compound, space group, system, theory, remark, result, measured
Cu2Ti3O, P4_132, "Ni_{Cu} center, 1 in 8", r²SCAN, -, lattice parameter along the a axis 6.681 Å; ⟨d⟩ from the doped site to its 12 NNs 2.687 Å; relative change in volume per atom -0.417 %, -
SnTiSSe3, P3m1, "neutral Se_{S} center (next to 3 Ti), 36-atom cell", r2SCAN+D3(BJ), -, average displacement of first-nearest-neighbor atoms away from the defect site 0.059 Å; max. displacement of host atoms 0.063 Å, -
Ni4FeMn5, P4/m, "neutral Fe_{Mn} center (8-fold site), 30-atom cell", r²SCAN, -, average displacement of first-nearest-neighbor atoms away from the defect site -0.043 Å; max. displacement of host atoms 0.092 Å, -
Mg3Cd3Zn2O8, Amm2, "neutral Mg-on-Cd antisite (site 2 of 2), 32-atom cell, from the pure elements", PET-OMat-S (machine-learned potential), -, E_f -3.13 eV, -
AuK5Cl4, C2/m, "Sr_{K} center (next to 6 Cl), 1 in 25", GGA-PBEsol, doubtful, cell spin magnetic moment 0.500 μ_B; maximum local spin moment 0.016 μ_B, -
VWMo2Si8, Cmm2, "(010) surface, 7.8 Å film", HSE, doubtful: it includes the strain energy of another functional's geometry, surface energy γ 2.60 J m⁻², -
MgZn2SSe2, P3m1, "(11-20) surface, 6.0 Å film", HSE, -, E_vac − E_VBM 6.48 eV, -
AlGa2MgCa, I-4m2, -, GGA-PBEsol, -, DOS near EF (about ±0.2 eV) 0.248 states/eV per atom; arithmetic mean of the Voigt and Reuss shear moduli 42.24 GPa; polycrystalline Young's modulus (Hill) 101.5 GPa; elastic stiffness constant C11 102.6 GPa; elastic stiffness constant C12 35.26 GPa; elastic stiffness constant C13 26.02 GPa, -
ordered Ta0.5Nb0.5W (110) surface, P4/mmm, 9.1 Å film, r2SCAN+SOC, -, DOS near EF (about ±0.2 eV) 0.819 states/eV per atom, -
TlCl, Fm-3m, -, sX-LDA, -, calculated energy band gap 2.78 eV, "TlCl (Pm-3m): band gap 3.2 eV (single crystal, luminescence excitation spectra)"
Sn3Pb4S4Se3, Cm, "neutral V_{S} center (site 4 of 4), 42-atom cell", HSE, -, average displacement of first-nearest-neighbor atoms away from the defect site -0.080 Å; max. displacement of host atoms 0.190 Å, -
TaWCN, P-6m2, "neutral Ta vacancy, 32-atom cell", v2-sregTM, -, DOS near EF (about ±0.4 eV) 0.227 states/eV per atom, -
TiScLa2O6, P2_1/c, -, MACE-MPA-0 (machine-learned potential), -, softest optical mode frequency at q = 0 (negative if unstable) 80.44 1/cm, -
Co2MnTa (110) surface, Fm-3m, 4.2 Å film, HISS, -, calculated energy band gap 0.00 eV, -
CuIrRu (100) surface, P4/nmm, 10.7 Å film, r²SCAN, -, average nearest-neighbor distance 2.543 Å; distance between the top and bottom atomic planes of the slab 9.195 Å; shortest interatomic distance d_min 2.438 Å, -
Mo2W5Nb, I4/mmm, -, LDA, -, DOS near EF (about ±0.4 eV) 0.467 states/eV per atom, -
CrW2Se4Te2, P3m1, "As_{Se} center (site 1 of 4), 1 in 16", r2SCAN+rVV10, "doubtful: the moment doesn't fit the electron count, so bands are partly filled on this k-mesh", cell spin magnetic moment 10.62 μ_B; maximum local spin moment 3.093 μ_B, -
Rh2BaP2, I4/mmm, "neutral Rh_{P} center, 25-atom cell", r²SCAN, -, DOS near EF (about ±0.4 eV) 0.395 states/eV per atom, -
TiCo6Sn6, P6/mmm, "(10-11) surface, 4.0 Å film", r²SCAN, -, total magnetic moment per atom 0.94 μB per atom, -
AsSeCl, -, "neutral V_{As} center in a sheet, 36-atom cell", GGA-PBEsol, -, distance between the outermost atomic planes 3.249 Å; average displacement of first-nearest-neighbor atoms away from the defect site 0.042 Å; max. displacement of host atoms 0.351 Å, -
AuIrTi, C2/m, "Ag_{Ir} center, 1 in 12", BLYP, -, DOS near EF (about ±0.4 eV) 0.584 states/eV per atom, -
ordered Zn0.625Cd0.375S0.25Se0.5Te0.25, Cm, -, MACE-MPA-0 (machine-learned potential), -, bulk modulus B0 46 GPa, -
SrCuAs, P-6m2, -, r²SCAN, -, DOS near EF (about ±0.2 eV) 0.180 states/eV per atom; average Fermi velocity 3.320 10⁵ m/s, -
PdSe, P42/mmc, "As substituting for Se, 2.78% As", r²SCAN, -, lattice parameter along the a axis 3.665 Å; cell parameter along the c axis 6.502 Å; ⟨d⟩ from the doped site to its 4 NNs 2.394 Å; relative change in volume per atom -0.160 %, -